Compound & Symmetry & System & Theory & Result & observed \\
\hline
S₁₀Sn₃V₂ & C2/m & - & HSE06+D3(BJ) & mean density of states in a window of roughly ±0.4 eV centred on E_F 0.296 states/eV per atom & - \\
Zr2MnCu & Immm & - & optB88-vdW & mean density of states in a window of roughly ±0.4 eV centred on E_F 0.885 states/eV per atom & - \\
Bi₂GeZr₆ & P-6 & - & TM & mean density of states in a window of roughly ±0.4 eV centred on E_F 0.693 states/eV per atom & - \\
C₈H₆N₂O₂Te₄ & P-1 & (010) in-plane biaxial strain of -1.5% & r2SCAN+D3(BJ)+SOC & mean density of states in a window of roughly ±0.4 eV centred on E_F 0.087 states/eV per atom & - \\
HfN₄TiZr₂ & Pmm2 & - & r2SCAN+SOC & mean density of states in a window of roughly ±0.4 eV centred on E_F 0.354 states/eV per atom & - \\
CaNi₂Pb₆Pd₂ & Amm2 & - & BLYP & mean density of states in a window of roughly ±0.4 eV centred on E_F 0.539 states/eV per atom & - \\
Mg4GaPb & Fd-3m & - & r²SCAN & mean density of states in a window of roughly ±0.4 eV centred on E_F 0.345 states/eV per atom; ΔE vs. P4/mmm order -1.231 meV/atom & - \\
USb2 & P4/nmm & - & GGA-PBEsol & mean density of states in a window of roughly ±0.4 eV centred on E_F 2.154 states/eV per atom; largest local spin magnetic moment μ_spin 1.815 μB & ordered moment 1.9 μB (single crystal, for U, elastic neutron scattering) \\